Simulation summary

crystal & space group & case & functional & remark & result & measured \\
\hline
ordered Zr$_{0.5}$Ti$_{0.5}$I$_{4}$ & P2 & - & MS2 & - & calculated band gap 1.3 eV & - \\
Sn2SeTe3 & Pm & on the lattice of Pt2SeTe3 & r2SCAN+rVV10 & - & density of states within about 0.2 eV of the Fermi level 0.414 states/eV per atom & - \\
CaPbAl$_{4}$Se$_{8}$ & P422 & - & PET-MAD-S 1.6 (machine-learned potential) & - & elastic constant C44 21.68 GPa; Poisson's ratio (Hill average) 0.268; longitudinal speed of sound in a polycrystal 3.778 km/s; transverse speed of sound in a polycrystal 2.128 km/s; elastic Debye temperature 238.2 K & - \\
ilmenite-type MnNiO$_{3}$ & R-3 & -0.8% biaxial strain in the (0001) plane & PBEsol & - & calculated band gap 0.8 eV & MnNiO3 (rhombohedral, R-3): band gap 2.2 eV (nanostructure, UV-visible absorption) \\
MnPC & Pmm2 & - & revTPSS & - & net magnetic moment 1.0 μB per atom & - \\
VWMo$_{2}$S$_{8}$ & P-6m2 & - & PBE+D3(BJ) & - & density 5.528 g/cm³; mean distance to the nearest neighbour 2.388 Å; lattice constant a 3.149 Å; lattice constant c 23.90 Å; mean distance from the V site to its 6 nearest neighbours 2.348 Å & - \\
B$_{6}$Sb & R-3m & - & GLLB-SC & - & hole mass (harmonic mean over directions) 0.514 m_e & - \\
AgIn$_{3}$ & P4/mmm & - & PBE & - & lattice constant a 3.314 Å; lattice constant c 8.842 Å; density 7.736 g/cm³; mean distance to the nearest neighbour 3.115 Å & - \\
ordered Cd$_{0.5}$Hg$_{0.5}$Se & P3m1 & -1.2% uniaxial strain along [1-100] & PET-OMAD-S (machine-learned potential) & without LO-TO splitting & highest zone-center phonon frequency 181 cm⁻¹ & - \\
RbF & - & two-dimensional (2D) nanosheet & WC & - & ionization potential 5.6 eV & - \\
MoSeTe & - & two-dimensional (2D) nanosheet, +1.2% biaxial strain in its plane & PBE & - & electron affinity 4.0 eV & - \\
Ba2SI2 & Ibam & -3% uniaxial strain along [010] & PET-MAD-S 1.6 (machine-learned potential) & - & energy relative to the unstrained cell 3.942 meV/atom; uniaxial stress, positive in tension -0.956 GPa & - \\
Cu$_{2}$AlGaS$_{4}$ & I-4 & -3% biaxial strain in the (001) plane & r2SCAN+D4 & - & lowest optical phonon at the zone centre (negative if imaginary) 84.60 cm⁻¹; mean electronic relative permittivity 6.739; long-wavelength refractive index (mean over directions) 2.596 & - \\
Mn$_{3}$Fe$_{5}$ & Cmm2 & - & LDA & - & density of states within about 0.2 eV of the Fermi level 1.409 states/eV per atom; spin polarisation near the Fermi level 33.97 %; largest spin moment on one atom 2.065 μB & - \\
Rb$_{2}$PtF$_{6}$ & P-3m1 & +2.25% shear strain between [11-20] and [1-100] & PBE & - & lowest optical phonon at the zone centre (negative if imaginary) 49.89 cm⁻¹; mean electronic relative permittivity 2.329; long-wavelength refractive index (mean over directions) 1.526 & unstrained Rb2PtF6 (P-3m1): refractive index 1.508 (single crystal, least principal value) \\
rock-salt InN & Fm-3m & - & LDA & - & longitudinal speed of sound in a polycrystal 6.239 km/s; transverse speed of sound in a polycrystal 3.568 km/s; elastic Debye temperature 510.0 K & InN (P63mc): Debye temperature 660 K (calorimetric, fit over narrow temperature range, heat capacity Debye fit) \\